Simulation summary

DFT-LDA predicts that N2 Si1 Zn1 (R3m) (+2.4% (0001) biaxial strain, out-of-plane dimension fixed) (remark: without LO-TO splitting) has a top optical phonon of 979 cm⁻¹.
GGA-PBE predicts that Al7 Co2 Cu3 Ru2 (P4mm) (under an applied pressure of 12 GPa) has a volume of 12 Å³ per atom.
GGA-PBE predicts that Ag1 Al1 S1 Se1 (Cc) (+1.5% (010) biaxial strain, out-of-plane dimension fixed) has a mean electron mass of 0.16 electron masses.
optB88-vdW predicts that Rh1 Ti2 (I4/mcm) has an energy of formation of -0.5 eV per atom.
MACE-MPA-0 (machine-learned potential) predicts that Bi2PCl (P3m1) (remark: doubtful: it includes the strain energy of another functional's geometry) has an energy of formation of -0.2 eV per atom.
HSEsol gives BaSrTi2O6 (P4/mmm) a theoretical band gap of 3.2 eV. In experiments on BaSrTi2O6 (alloy, Pm-3m), the band gap is 3.46 eV (film, optical absorption edge).
DFT-LDA predicts that Sc1 Si4 Sn3 (Pm-3m) (+1.5% biaxial strain parallel to (001)) has a density of states within about 0.2 eV of the Fermi level of 0.610 states/eV per atom.
CHGNet 0.3.0 (machine-learned potential) predicts that Ge2 Sb2 Te5 (Cm) has a volume of 31 Å³ per atom.